Compound & Symmetry & System & measured & Method & Remark & Result \\
\hline
HfSb & P2$_{1}$3, No. 198 & Zr$_{Hf}$, 1/16 substitution & - & r²SCAN & - & unit-cell parameter a 5.615 Å; doped-site bond distance d$_{avg}$, averaged over the 13 nearest neighbours 3.218 Å; ΔV$_{atom}$/V$_{atom}$ 0.217 % \\
Ti$_{2}$NbRu$_{6}$Al$_{3}$ & P-3m1, No. 164 & neutral Nb$_{Ru}$ (next to 4 Al, 3 Nb and 1 Ti), relative to the pure elements, supercell of 36 atoms & - & OFR2 & doubtful: it includes the strain energy of another functional's geometry & ΔE$_{f}$ 1.6 eV \\
Ba$_{4}$PdP$_{2}$ & I-42d, No. 122 & Co$_{Pd}$, 1/4 substitution & - & HSE & doubtful: the moment doesn't fit the electron count, so bands are partly filled on this k-mesh & theoretical largest spacing between adjacent energy levels near the Fermi level 0.900 eV; theoretical HOMO-LUMO energy gap ΔE$_{HL}$ 0.000 eV; net spin magnetic moment per cell 2 Bohr magnetons; highest spin moment of any atom 1.986 Bohr magnetons \\
HfS$_{2}$ (hafnium(IV) sulfide) & R-3m, No. 166 & isolated sheet, number of layers: 3 & - & rVV10 & - & IP 6.5 eV \\
Mg$_{3}$CdZn$_{2}$Se$_{6}$ & Cm, No. 8 & neutral V$_{Mg}$ (site 1 of 3), relative to the pure elements, supercell of 36 atoms & - & r²SCAN & - & ΔE$_{f}$ 5.5 eV \\
KTl4Br5 & Immm & S substituting for Br (site 1 of 3), 1 in 15 & - & r²SCAN & - & theoretical largest spacing between adjacent energy levels near the Fermi level 2.457 eV; theoretical HOMO-LUMO energy gap ΔE$_{HL}$ 0.000 eV \\
Hf$_{3}$Ti$_{3}$Ge$_{2}$Si & P31m, No. 157 & neutral Ge$_{Ti}$, relative to the pure elements, supercell of 27 atoms & - & mBEEF & doubtful: it includes the strain energy of another functional's geometry & ΔE$_{f}$ 1.2 eV \\
KAgF3 & Pnma & - & - & LDA & - & theoretical VBM–CBM gap 0.0 eV \\
VCrRuGa & F-43m, No. 216 & (110) surface plane, 4.2 Å thick film & - & r²SCAN & doubtful & theoretical VBM–CBM gap 0.0 eV \\
CsGaH4 & Pnma & Sn substituting for Ga, 12.5% Sn & - & GGA-PBEsol & - & net spin magnetic moment per cell 1 Bohr magnetons; highest spin moment of any atom 0.161 Bohr magnetons \\
Ba$_{2}$ZnSn & Fm-3m, No. 225 & Sr$_{Ba}$, 1/16 substitution & - & HSE & doubtful: it includes the strain energy of another functional's geometry & energy of substitution 0.1 eV \\
Ra$_{2}$ScSbO$_{6}$ & Fm-3m, No. 225 & Mg$_{Sc}$, 1/4 substitution & - & r²SCAN & - & theoretical largest spacing between adjacent energy levels near the Fermi level 3.778 eV; theoretical HOMO-LUMO energy gap ΔE$_{HL}$ 0.000 eV \\
Ta2WGe6 & C222 & Ga substituting for Ge (next to 5 Ge, 2 Ta and 3 W), 1 in 24 & - & r²SCAN+rVV10 & - & D(E) averaged from about 0.4 eV below to about 0.4 eV above E$_{F}$ 0.292 states/eV per atom \\
CuZn$_{8}$ & I4/mmm, No. 139 & (110) surface plane, 11.4 Å thick film & - & rMS-RPBEl & doubtful: it includes the strain energy of another functional's geometry & specific surface energy 1.0 J m⁻² \\
Mo$_{4}$Co$_{3}$ & Cmmm, No. 65 & - & - & r²SCAN+rVV10 & - & D(E) averaged from about 0.4 eV below to about 0.4 eV above E$_{F}$ 1.005 states/eV per atom \\
MnAu$_{14}$Ge & Amm2, No. 38 & neutral Mn$_{i}$, supercell size: 32 atoms & - & LDA & - & D(E) averaged from about 0.4 eV below to about 0.4 eV above E$_{F}$ 0.384 states/eV per atom; spin polarization ratio near the Fermi energy -17.25 %; net spin magnetic moment per cell 11.83 Bohr magnetons; highest spin moment of any atom 4.043 Bohr magnetons \\
ScIn$_{2}$Hf$_{4}$N$_{7}$ & C2/m, No. 12 & - & - & HSE & - & D(E) averaged from about 0.4 eV below to about 0.4 eV above E$_{F}$ 0.131 states/eV per atom \\
Ba$_{3}$SrAs & R-3m, No. 166 & K$_{Ba}$, 1/21 substitution & - & vdW-DF-cx & doubtful: it includes the strain energy of another functional's geometry & energy of substitution 0.4 eV \\
HfTeSe4 & P2/m & - & - & r²SCAN+D3(BJ) & - & average layer-to-layer distance 6.160 Å \\
CsZnAgS$_{2}$ & Cmme, No. 67 & - & - & r²SCAN & - & volume per atom 27 Å3/atom \\
Pd$_{3}$Ge$_{4}$ & R-3m, No. 166 & - & - & GGA-PBEsol & without LO-TO splitting & highest optical phonon frequency at Γ 235 cm⁻¹ \\
thortveitite-type In2Ge2O7 & C2/m & - & band gap = 4.43 eV & B1WC & - & theoretical largest spacing between adjacent energy levels near the Fermi level 3.572 eV; theoretical HOMO-LUMO energy gap ΔE$_{HL}$ 3.572 eV \\
Mg$_{4}$La$_{2}$NiAu & Amm2, No. 38 & (110) surface plane, 9.7 Å thick film & - & MS1 & - & D(E) averaged from about 0.2 eV below to about 0.2 eV above E$_{F}$ 0.724 states/eV per atom \\
Zr$_{12}$AgAl$_{3}$ & P4/mmm, No. 123 & neutral Al$_{Zr}$ (site 5 of 5), relative to the pure elements, supercell of 32 atoms & - & OFR2 & doubtful: it includes the strain energy of another functional's geometry & ΔE$_{f}$ 0.0 eV \\
Ag$_{2}$CuAl$_{2}$ & R-3m, No. 166 & - & - & HSE & - & D(E) averaged from about 0.2 eV below to about 0.2 eV above E$_{F}$ 0.234 states/eV per atom \\
V$_{2}$WSi$_{6}$ & C222, No. 21 & neutral W$_{V}$, relative to the pure elements, supercell of 36 atoms & - & HSE & doubtful: it includes the strain energy of another functional's geometry & ΔE$_{f}$ 0.6 eV \\
D022 NbPd3 & I4/mmm & - & a = 3.87, c = 7.96 Å (diffraction) & r²SCAN & - & unit-cell parameter a 3.900 Å; length of lattice vector c 8.030 Å \\
SnGe$_{9}$Si$_{6}$ & R3m, No. 160 & - & - & HSE & - & theoretical largest spacing between adjacent energy levels near the Fermi level 0.802 eV; theoretical HOMO-LUMO energy gap ΔE$_{HL}$ 0.802 eV \\
BaPt$_{2}$In & R-3m, No. 166 & - & - & SevenNet-0 (machine-learned potential) & - & B$_{0}$ 70 GPa \\
Fe3Ge & Pm-3m & Sc substituting for Fe, 1 in 24 & - & GGA-PBEsol & - & D(E) averaged from about 0.4 eV below to about 0.4 eV above E$_{F}$ 0.946 states/eV per atom; spin polarization ratio near the Fermi energy -45.22 %; net spin magnetic moment per cell 46.21 Bohr magnetons; highest spin moment of any atom 2.264 Bohr magnetons \\
Cu$_{3}$V$_{2}$O$_{8}$ (copper(II) orthovanadate) & P-1, No. 2 & - & - & PBEsol+DMFT & - & largest persistent d-electron local moment in the paramagnet 0.832 Bohr magnetons; max. d-shell μ$_{inst}$ 0.938 Bohr magnetons \\
HgZnSe$_{2}$ & Cm, No. 8 & (010) surface plane, 4.1 Å thick film & - & r²SCAN+rVV10 & - & IP 5.8 eV \\